(C4H6O2N2)(C4H4O4) (P-1): theory against experiment

### Volume
| source | value | notes |
|---|---|---|
| r²SCAN+rVV10 | 8.63 Å³/atom | calculated |
| expt. | 9.12 Å³/atom | 90 K, diffraction |